{"formula": "LiSbO2", "sg": "P4mm, #99", "case": "nanosheet, 2 layers", "xc": "DFT (LDA)", "remark": "doubtful", "VBM depth below vacuum [eV]": 5.0}
{"formula": "Cs2Te (010)", "sg": "Pnma, #62", "case": "8.6 Å film", "measured": "Cs2Te (Pnma): ionisation energy = 3.5 eV (photoemission threshold)", "xc": "PBE0@PBE", "VBM depth below vacuum [eV]": 4.0}
{"formula": "NiAu", "sg": "P4/mmm", "xc": "DFT (PBE)", "volume [Å³/atom]": 14}
{"formula": "L11 CoPt (10-10)", "case": "5.4 Å film", "xc": "DFT (PBEsol)", "net magnetic moment μ [μB/atom]": 1.2}
{"formula": "WMoS3Se", "case": "Sc_Mo center in a sheet, 16.7% Sc", "xc": "SCAN", "remark": "doubtful", "vacuum work function [eV]": 5.9}
{"formula": "zinc-blende AlP", "sg": "F-43m", "case": "(110) surface, 7.7 Å film", "xc": "DFT (PBE)", "VBM depth below vacuum [eV]": 5.8}
{"formula": "Sb2STe2", "sg": "R3m, #160", "xc": "SevenNet-l3i5+D3(BJ) (machine-learned potential)", "G_Hill [GPa]": 16.92, "modulus of elasticity (Hill average) [GPa]": 45.60, "elastic stiffness constant C11 [GPa]": 78.59, "elastic stiffness constant C12 [GPa]": 42.01, "elastic stiffness constant C13 [GPa]": 41.01, "elastic stiffness constant C33 [GPa]": 53.62}
{"formula": "BaSrTi2O6", "sg": "R3m", "case": "neutral Ti vacancy (site 1 of 2), 40-atom cell, from the pure elements", "xc": "SevenNet-l3i5 (machine-learned potential)", "energy of formation [eV]": 14.2}
{"formula": "4H-Au", "sg": "P63/mmc, #194", "measured": "Au (Fm-3m): volume = 16.96 Å³/atom (diffraction)", "xc": "DFT (LDA)", "volume [Å³/atom]": 17}
{"formula": "Al2Cu", "case": "slab cut parallel to the (100) plane, about 9 Å thick, with Co for the outermost Al", "xc": "DFT (r2SCAN)", "remark": "doubtful", "vacuum work function [eV]": 4.5}
{"formula": "Mg5ZnO6", "sg": "P-6m2, #187", "case": "V_O[0] center (site 1 of 4), 36-atom cell, from the pure elements", "xc": "DFT (r2SCAN)", "energy of formation [eV]": 7.1}
{"formula": "Sc2S2Se", "sg": "I-4m2", "case": "(100) surface, 3.8 Å film", "xc": "r²SCAN+D3(BJ)", "CBM depth below vacuum [eV]": 4.3}
{"formula": "Cu2BrCl", "sg": "P-4m2, #115", "xc": "DFT (PBEsol)", "G_Hill [GPa]": 11.78, "modulus of elasticity (Hill average) [GPa]": 33.11, "ΔH_mix relative to CuCl (F-43m) and CuBr (F-43m) [meV per atom]": 3.601, "Hill-averaged Poisson ratio": 0.406, "polycrystalline P-wave velocity [km s⁻¹]": 3.852, "polycrystalline shear wave velocity [km s⁻¹]": 1.535}
{"formula": "ferroelectric orthorhombic HfO2 (100)", "case": "5.2 Å film", "xc": "DFT (PBEsol)", "surface energy γ [J m⁻²]": 1.4}
{"formula": "ZrTi2N3 (010)", "sg": "Immm, #71", "case": "6.5 Å film", "xc": "DFT (PBEsol)", "mean density of states in a window of roughly ±0.2 eV centred on EF [states/eV per atom]": 0.373}
{"formula": "In2Ga3As4Sb (010)", "sg": "Cm, #8", "case": "4.2 Å film", "xc": "DFT (PBEsol)", "VBM depth below vacuum [eV]": 5.1}
{"formula": "IrAg", "sg": "P-6m2, #187", "xc": "DFT (PBEsol)", "mean density of states in a window of roughly ±0.4 eV centred on EF [states/eV per atom]": 1.048}
{"formula": "Pb3SSeTe", "sg": "P3m1", "xc": "DFT (PBE)", "me* [m₀]": 0.12}
{"formula": "RuIrPtNiAl4", "sg": "Pmmm", "xc": "DFT (PBEsol)", "B0 [GPa]": 212}
{"formula": "CdCl2-type MgCl2", "measured": "volume = 21.88 Å³/atom (diffraction)", "xc": "PBE+D3(BJ)", "volume [Å³/atom]": 22}
{"formula": "Sr2ZrMnO6", "sg": "P4/mmm", "xc": "DFT (PBE)", "remark": "not the ground state", "net magnetic moment μ [μB/atom]": 0.3}
{"formula": "Ti2Cl3Br3", "sg": "R3, #146", "case": "nanosheet, 2 layers", "xc": "r²SCAN+rVV10", "remark": "doubtful: the run may have ended in a false, metastable or unconverged electronic or spin state", "vacuum work function [eV]": 5.4}
{"formula": "NaCrN2", "sg": "I-42d, #122", "case": "Na_Cr[0] center, 32-atom cell, from the pure elements", "xc": "WC", "remark": "doubtful: it includes the strain energy of another functional's geometry", "energy of formation [eV]": 1.9}
{"formula": "Li3Cl2I", "sg": "I4/mmm, #139", "xc": "DFT (PBEsol)", "calculated band gap [eV]": 4.4}
{"formula": "BiSbSeTe2", "sg": "C2/m, #12", "case": "nanosheet, 2 layers", "xc": "PBE+D3(BJ)", "average nearest-neighbor distance ⟨dNN⟩ [angstrom]": 2.988, "z_max − z_min of the atomic positions [angstrom]": 17.07, "average interlayer distance d [angstrom]": 9.896}
{"formula": "Ti4Pt4Ge3Si", "sg": "Amm2, #38", "case": "Sc_Ti center (site 2 of 3), 1 in 8", "xc": "MACE-MPA-0+D3(BJ) (machine-learned potential)", "energy of substitution [eV]": -0.6}
{"formula": "Ga5AlP4As2", "sg": "P3m1", "case": "Hg substituting for Ga (site 3 of 5), 1 in 15", "xc": "DFT (PBE)", "cell parameter a [angstrom]": 3.964, "lattice constant c [angstrom]": 19.69, "mean dopant–neighbour distance over the 4 closest atoms [angstrom]": 2.564, "relative variation of the volume per atom [%]": 1.041}
{"formula": "AlAs", "case": "slab cut parallel to the (110) plane, about 12 Å thick, with P for the outermost As", "xc": "DFT (LDA)", "CBM depth below vacuum [eV]": 4.4}
{"formula": "TaWMo (11-20)", "sg": "P3m1, #156", "case": "9.1 Å film", "xc": "MACE-MPA-0 (machine-learned potential)", "surface energy γ [J m⁻²]": 3.0}
{"formula": "TiO2(B)", "case": "(100) surface plane, 11.6 Å film", "measured": "TiO2 (rutile, P42/mnm): mean surface energy = 2.2 J/m² (anhydrous surface)", "xc": "PBE+U", "surface energy γ [J m⁻²]": 0.8}
{"formula": "KAsF6", "sg": "R-3", "case": "(11-20) surface, 3.7 Å film", "xc": "DFT (PBEsol)", "surface energy γ [J m⁻²]": 0.1}
{"formula": "GaAl4PAs4", "sg": "R3m, #160", "xc": "DFT (r2SCAN)", "volume [Å³/atom]": 22}